First-principles data

PBE+D3(BJ) run on Ag1 Bi2 Cu1 Li4 [R3m, no. 160] finished: DOS within ~0.2 eV of EF = 0.062 states/eV per atom
r2SCAN+D3(BJ)-ATM run on Bi2 La1 Li3 [P-3m1, no. 164] finished: V/N = 24.1 Å^3/atom; vs observed: volume 24.06 Å³/atom (200 K, diffraction)
HSE06@PBE run on Bi1 Sb1 Te3, 2D form, biaxial strain ε∥ = +3% (remark: doubtful) finished: IP = 5.45 eV
PET-OMat-S (machine-learned potential) run on Co1 Ir3 [Cmmm, no. 65], +2.25% equibiaxial strain in (001) finished: E(ε) − E(0) = 22.53 meV atom⁻¹, average of the two in-plane principal stresses (tension taken as positive) = 11.38 GPa
PET-OMat-S (machine-learned potential) run on Pb1 Pd4 Zn1 [P-6m2, no. 187] finished: VRH shear modulus G = 21.26 GPa, aggregate Young's modulus Y (VRH) = 60.36 GPa, elastic constant C11 = 175.5 GPa, elastic constant C12 = 141.0 GPa, elastic constant C13 = 74.40 GPa, elastic constant C33 = 203.2 GPa
PET-OMat-S (machine-learned potential) run on N4 Ti2 V1 Zr1 [P2/m, no. 10] finished: lowest optical phonon frequency at Γ (imaginary shown as negative) = -43.77 cm^-1
GGA-PBEsol run on Co4 Si4 Ti1 V3 [Pm, no. 6], under uniaxial strain of -0.8% in the [100] direction finished: lattice parameter along the a axis = 5.882 Å, b-axis lattice constant = 3.570 Å, c lattice constant = 6.781 Å, theoretical density = 6.400 g/cm3, average distance from each atom to its closest neighbor = 2.322 Å, smallest first-neighbour distance of silicon = 2.221 Å
r²SCAN run on silver (Ag) [R-3m, no. 166], under uniaxial strain of -3% in the [1-100] direction finished: calculated band gap = 0.00 eV; vs observed: unstrained Ag (Fm-3m): band gap 0 eV (a metal, no gap)